Calculations on the Au-Cu-In compound AuCu<sub>2</sub>In in P3m1 with DFT-PBEsol yield a crystallographic density D<sub>x</sub> of 11.60 g/cm^3, an average nearest-neighbor distance of 2.598 Å, a cell parameter a of 2.909 Å, a c of 8.576 Å and a Cu-site bond length averaged over the 12 nearest neighbours of 2.753 Å.
Calculations on B2PN in P-4m2 with DFT-PBEsol yield a crystallographic density D<sub>x</sub> of 3.212 g/cm^3, an average nearest-neighbor distance of 1.728 Å, a mean interatomic distance between phosphorus and its 4 nearest neighbouring atoms of 1.888 Å and a mean interatomic distance between nitrogen and its 4 nearest neighbouring atoms of 1.675 Å.
Calculations on ZrTaCN in P4/mmm with DFT-PBEsol yield a crystallographic density D<sub>x</sub> of 10.87 g/cm^3, an average nearest-neighbor distance of 2.245 Å, a cell parameter a of 3.174 Å, a c of 4.520 Å and a Zr-site bond length averaged over the 6 nearest neighbours of 2.250 Å.
With DFT-PBEsol, we obtain for YPbS2 in P4/mmm a crystallographic density D<sub>x</sub> of 6.476 g/cm^3, an average nearest-neighbor distance of 2.844 Å, a mean interatomic distance between yttrium and its 6 nearest neighbouring atoms of 2.848 Å and a mean interatomic distance between lead and its 6 nearest neighbouring atoms of 2.848 Å.
Calculations on CdF2 in P42/mnm with DFT-PBEsol yield a crystallographic density D<sub>x</sub> of 5.430 g/cm^3, an average nearest-neighbor distance of 2.222 Å, a cell parameter a of 5.118 Å, a c of 3.512 Å and a Cd-site bond length averaged over the 6 nearest neighbours of 2.237 Å. In experiments on CdF2 (Fm-3m), the density is 6.33 g/cm³ (298 K).
Calculations on potassium chloride (KCl) with DFT-PBEsol yield a crystallographic density D<sub>x</sub> of 2.030 g/cm^3, an average nearest-neighbor distance of 3.124 Å, a cell parameter a of 6.249 Å and a K-site bond length averaged over the 6 nearest neighbours of 3.124 Å. Measurements on it find a density of 1.988 g/cm³ (directly measured bulk density) and a = 6.29 Å (face-centered cubic, powder).
Calculations on rubidium yttrium sulfide (RbYS<sub>2</sub>) in R-3m with DFT-PBEsol yield a crystallographic density D<sub>x</sub> of 3.745 g/cm^3, an average nearest-neighbor distance of 2.877 Å, a cell parameter a of 4.019 Å, a c of 22.68 Å and a Rb-site bond length averaged over the 6 nearest neighbours of 3.278 Å. When it is measured, a = 4.044 Å (X-ray diffraction).
With DFT-r2SCAN, we obtain for lithium gold oxide (Li<sub>3</sub>AuO) in Pm-3m a crystallographic density D<sub>x</sub> of 6.457 g/cm^3, an average nearest-neighbor distance of 2.121 Å, a cell parameter a of 3.917 Å and a Li-site bond length averaged over the 2 nearest neighbours of 1.959 Å.
Calculations on tin cadmium selenide (SnCdSe<sub>2</sub>) in R-3m with DFT-PBEsol yield a crystallographic density D<sub>x</sub> of 6.620 g/cm^3, an average nearest-neighbor distance of 2.871 Å, a cell parameter a of 4.126 Å, a c of 19.85 Å and a Sn-site bond length averaged over the 6 nearest neighbours of 2.964 Å.
Calculations on CuInS2 in R-3m with DFT-PBEsol yield a crystallographic density D<sub>x</sub> of 4.482 g/cm^3, an average nearest-neighbor distance of 2.235 Å, a cell parameter a of 3.859 Å, a c of 20.89 Å and a d<sub>avg</sub> (S site to first-shell neighbours) of 2.107 Å. Experiment gives CuInS2 (chalcopyrite, I-42d) a density of 4.75 g/cm³.
Calculations on the Ta-Ag compound TaAg<sub>3</sub> in Pm-3m with DFT-r2SCAN yield a crystallographic density D<sub>x</sub> of 11.88 g/cm^3, an average nearest-neighbor distance of 2.922 Å, a cell parameter a of 4.132 Å and an Ag-site bond length averaged over the 12 nearest neighbours of 2.922 Å.
Calculations on TiSiC<sub>2</sub> in P-4m2 with DFT-PBEsol yield a crystallographic density D<sub>x</sub> of 3.571 g/cm^3, an average nearest-neighbor distance of 1.936 Å, a cell parameter a of 3.177 Å, a c of 4.606 Å and a Ti-site bond length averaged over the 4 nearest neighbours of 2.018 Å.